* Ta5W4Zn (space group P4/mmm), (101) surface, 12.7 Å film: HISS calculated E_gap 0.0 eV
* orthorhombic MgCd2S2Se (space group #44), (100) surface, 8.3 Å film: DFT (r2SCAN) calculated E_gap 2.4 eV
* triclinic Na3LiWO5 (space group #2), (010) surface, 11.4 Å film: N12-SX calculated E_gap 4.2 eV
* TiW2NbO8, (010) film, about 10 Å thick (on the ordered crystal's own axes): optPBE-vdW calculated E_gap 0.0 eV
* Mg4IrPdIn2 (space group P-6m2), (11-20) surface, 11.5 Å film: hybrid DFT (HSE06) calculated E_gap 0.0 eV
* HfTi2SiO8 (space group Cmm2), (100) surface, 9.6 Å film: hybrid DFT (HSE06) calculated E_gap 2.8 eV
* tetragonal GaAl4As2Sb3 (space group #119), (100) surface, 6.3 Å film: HISS calculated E_gap 0.7 eV
* BiCoO3 (space group Pnma), (001) surface, 10.6 Å film: hybrid DFT (HSE06) calculated E_gap 1.6 eV; vs expt.: bulk BiCoO3 (tetragonal perovskite, P4mm): band gap 1.7 eV (powder, soft X-ray emission and absorption)